First-principles data

At the DFT (PBEsol) level, KSnBi (P6$_3$mc, hexagonal) shows a ρ of 5.380 g/cm3, an average nearest-neighbor distance ⟨d$_{NN}$⟩ of 3.186 Å, an a-axis lattice constant of 4.484 Å, a length of lattice vector c of 13.00 Å and a mean Bi-site bond distance (CN = 3) of 2.979 Å.

According to DFT (PBEsol), CaZn2P2 (P-3m1) has a ρ of 4.171 g/cm3, an average nearest-neighbor distance ⟨d$_{NN}$⟩ of 2.506 Å, an a-axis lattice constant of 3.987 Å, a length of lattice vector c of 6.734 Å and a mean Zn-site bond distance (CN = 7) of 2.640 Å. In the lab, it shows a = 4.038, c = 6.836 Å (trigonal P-3m1 Zintl phase, powder X-ray diffraction refinement).

At the DFT (PBEsol) level, TiNbC$_2$ (P4/mmm, tetragonal) shows a ρ of 6.517 g/cm3, an average nearest-neighbor distance ⟨d$_{NN}$⟩ of 2.182 Å, an a-axis lattice constant of 3.102 Å, a length of lattice vector c of 4.363 Å and a mean Ti-site bond distance (CN = 6) of 2.190 Å.

According to DFT (PBEsol), SnZnSe2 (P-4m2) has a ρ of 4.934 g/cm3, an average nearest-neighbor distance ⟨d$_{NN}$⟩ of 2.573 Å, an a-axis lattice constant of 4.163 Å, a length of lattice vector c of 6.644 Å and a mean Sn-site bond distance (CN = 4) of 2.880 Å.

At the DFT (PBEsol) level, Al$_3$P$_2$Sb (P3m1, trigonal) shows a ρ of 3.164 g/cm3, an average nearest-neighbor distance ⟨d$_{NN}$⟩ of 2.414 Å, an a-axis lattice constant of 4.022 Å, a length of lattice vector c of 9.917 Å and a mean Sb-site bond distance (CN = 4) of 2.590 Å.

According to DFT (PBEsol), CuAlTe$_2$ (R$\bar{3}$m, rhombohedral) has a ρ of 5.118 g/cm3, an average nearest-neighbor distance ⟨d$_{NN}$⟩ of 2.507 Å, an a-axis lattice constant of 4.076 Å, a length of lattice vector c of 23.39 Å and a mean Te-site bond distance (CN = 4) of 2.690 Å. Experimentally, CuAlTe2 (chalcopyrite, I-42d) has a density of 5.5 g/cm³.

At the DFT (r2SCAN) level, hexagonal diamond Si (P63/mmc) shows a ρ of 2.318 g/cm3, an average nearest-neighbor distance ⟨d$_{NN}$⟩ of 2.351 Å, an a-axis lattice constant of 3.830 Å, a length of lattice vector c of 6.335 Å and a shortest interatomic distance involving Si of 2.351 Å. As measured, it has a = 3.8, c = 6.28 Å (Si(IV), hexagonal hP4, 293 K, metastable phase). As measured, Si (phase not stated) has a density of 2.33 g/cm³ (p+ diffused layer).

At the DFT (PBEsol) level, Ta$_3$MoC$_2$ (P3m1, trigonal) shows a ρ of 13.83 g/cm3, an average nearest-neighbor distance ⟨d$_{NN}$⟩ of 2.152 Å, an a-axis lattice constant of 3.085 Å, a length of lattice vector c of 9.656 Å and a mean Mo-site bond distance (CN = 3) of 2.116 Å.

At the DFT (PBEsol) level, Pt$_7$Li (Fm$\bar{3}$m, cubic) shows a ρ of 19.57 g/cm3, an average nearest-neighbor distance ⟨d$_{NN}$⟩ of 2.741 Å, an a-axis lattice constant of 7.752 Å and a mean Li-site bond distance (CN = 12) of 2.741 Å. Measurements on it find a = 7.725 Å (diffraction).

According to DFT (PBEsol), ordered Mg$_{0.25}$Zn$_{0.75}$Se (P$\bar{4}$3m, cubic) has a ρ of 4.776 g/cm3, an average nearest-neighbor distance ⟨d$_{NN}$⟩ of 2.463 Å, an a-axis lattice constant of 5.713 Å, a mean interatomic distance between zinc and its 4 nearest neighbouring atoms of 2.452 Å and a mean interatomic distance between magnesium and its 4 nearest neighbouring atoms of 2.542 Å.

According to DFT (PBEsol), Sc$_3$PbS$_4$ (Pm$\bar{3}$m, cubic) has a ρ of 5.041 g/cm3, an average nearest-neighbor distance ⟨d$_{NN}$⟩ of 2.685 Å, an a-axis lattice constant of 5.371 Å, a mean interatomic distance between scandium and its 6 nearest neighbouring atoms of 2.685 Å and a mean interatomic distance between lead and its 6 nearest neighbouring atoms of 2.685 Å.

At the DFT (r2SCAN) level, WSiC$_2$ (P$\bar{4}$m2, tetragonal) shows a ρ of 8.309 g/cm3, an average nearest-neighbor distance ⟨d$_{NN}$⟩ of 1.944 Å, an a-axis lattice constant of 3.147 Å, a length of lattice vector c of 4.762 Å and a mean W-site bond distance (CN = 4) of 2.037 Å.